DFT results

| crystal | symmetry | system | theory | remark | result | experimental value |
|---|---|---|---|---|---|---|
| orthorhombic MgZnO2 | Cmmm, No. 65 | +0.5% biaxial strain in the (001) plane | r²SCAN | - | volume 12 Å³/atom | - |
| tetragonal BaYSb | P4/nmm, No. 129 | - | SOGGA | - | calculated band gap 0.0 eV | - |
| rhombohedral ScAlPAs | R3m, No. 160 | +1% biaxial strain in the (11-20) plane, other dimensions held | r²SCAN | - | static dielectric constant 11 | - |
| tetragonal Al3N2P | I-4m2, No. 119 | - | HISS | without LO-TO splitting | highest zone-center phonon frequency 709 cm-1 | - |
| orthorhombic SiC | Imm2, No. 44 | at 10 GPa | GGA-PBEsol | - | volume 10 Å³/atom | SiC (24-layer polytype, R3m) at ambient pressure: volume = 10.37 Å³/atom (diffraction) |
| orthorhombic CsRb2MgBr5 | Immm, No. 71 | +0.75% biaxial strain in the (100) plane | mBEEF | - | energy relative to the unstrained cell 0.310 meV/atom; mean in-plane stress, positive in tension 0.262 GPa | - |
| tetragonal MgBe2ZnS4 | P-42m, No. 111 | +2% biaxial strain in the (001) plane | evGW0@r2SCAN | - | calculated band gap 4.9 eV | - |
| Al4S4TeSe | Cm | -3% biaxial strain in the (100) plane | vdW-DF-cx | - | calculated smallest direct gap 1.077 eV | - |
| LaAu2Pt3 | Cmmm | - | HSEsol | - | calculated band gap 0.0 eV | - |
| cubic RbLi2As | Fm-3m, No. 225 | - | GGA-PBEsol | - | static dielectric constant 25 | - |
| tetragonal AgZnAsS4 | I-4, No. 82 | - | r²SCAN | - | lattice constant a 5.526 Å; lattice constant c 9.978 Å; density 4.102 g/cm³; mean distance to the nearest neighbour 2.267 Å | - |
| CaBr2Cl2 | P-1 | - | GGA-PBEsol | - | mean electronic relative permittivity 4.084; long-wavelength refractive index (mean over directions) 2.021 | - |
| monoclinic InSb3SeTe5 | Pm, No. 6 | - | rVV10 | - | formation energy -0.2 eV/atom | - |
| orthorhombic Ag2Zn | Fmmm, No. 69 | - | HSE | - | lowest optical phonon at the zone centre (negative if imaginary) 92.72 cm⁻¹ | - |
| trigonal Zr4Pt2CN | P-3m1, No. 164 | - | r²SCAN | - | density 10.06 g/cm³; mean distance to the nearest neighbour 2.440 Å; lattice constant a 3.336 Å; lattice constant c 13.38 Å; mean distance from the Pt site to its 12 nearest neighbours 3.070 Å | - |
| YLuTa2O8 | C2 | - | SCAN | doubtful: it includes the strain energy of another functional's geometry | energy of mixing from YTaO4 and LuTaO4 in the C2/c structure 1.198 meV/atom | - |
| Ba2Cu2O3 | C2/m | - | r2SCAN+D4 | - | mean electronic relative permittivity 4.210; long-wavelength refractive index (mean over directions) 2.052 | - |
| cubic NaAgTe | F-43m, No. 216 | - | GGA-PBEsol | - | formation energy -0.4 eV/atom | - |
| orthorhombic LaCo2As2 | Fmmm, No. 69 | - | WC | - | density of states within about 0.4 eV of the Fermi level 0.723 states/eV per atom; spin polarisation near the Fermi level -13.48 %; largest spin moment on one atom 0.830 μB | - |
| CsYLuF7 | Amm2 | - | GGA-PBEsol | - | calculated band gap 6.4 eV | - |
| orthorhombic MgSnO3 | Amm2, No. 38 | - | HSE | - | lattice constant a 3.186 Å; lattice constant b 5.885 Å; lattice constant c 8.894 Å; density 3.804 g/cm³; mean distance to the nearest neighbour 1.951 Å; mean distance from Mg to its 5 nearest neighbours 2.061 Å | - |
| TaTi3Si4 | Pm | - | HSE | - | calculated band gap 0.0 eV | - |
| tetragonal ZrNi2Cu | P4/mmm, No. 123 | - | r²SCAN | - | resistivity times mean free path, ρλ (in the basal plane) 12.31 10⁻¹⁶ Ω m²; resistivity times mean free path, ρλ (along c) 31.17 10⁻¹⁶ Ω m² | - |
| half-Heusler CuMgBi | F-43m | - | r²SCAN | - | lowest optical phonon at the zone centre (negative if imaginary) 143.1 cm⁻¹ | - |
| orthorhombic Mg4Sc4ZnCu | Cmmm, No. 65 | - | SevenNet-l3i5 (machine-learned potential) | doubtful: it relaxed to a cell whose proportions differ from the given one's by over 8% | volume 22 Å³/atom | - |
| Pb2AlTaO6 | P4/mmm | - | GGA-PBEsol | without LO-TO splitting | highest zone-center phonon frequency 736 cm-1 | - |
| triclinic FeN4 | P-1, No. 2 | -3% biaxial strain in the (001) plane, other dimensions held | LDA | - | net magnetic moment 0.0 μB/atom | - |
| orthorhombic SrCaHgF6 | Imm2, No. 44 | - | GGA-PBEsol | doubtful | hole mass (harmonic mean over directions) 3.454 m_e | - |
| monoclinic Mg3ZnO4 | C2/m, No. 12 | - | PET-OMat-S (machine-learned potential) | - | volume 10 Å³/atom | - |
| ZrGeO4 | Cmmm | +0.8% biaxial strain in the (010) plane | HSE | - | volume 11 Å³/atom | unstrained ZrGeO4 (I41/a): volume = 10.41 Å³/atom (diffraction) |
| orthorhombic PdSnBi2 | Cmmm, No. 65 | - | r²SCAN | - | density 9.769 g/cm³; mean distance to the nearest neighbour 2.810 Å; lattice constant a 5.911 Å; lattice constant b 8.747 Å; lattice constant c 4.229 Å; mean distance from the Bi site to its 7 nearest neighbours 3.130 Å | - |
| orthorhombic HfCo2In | Immm, No. 71 | - | mBEEF | - | calculated band gap 0.0 eV | - |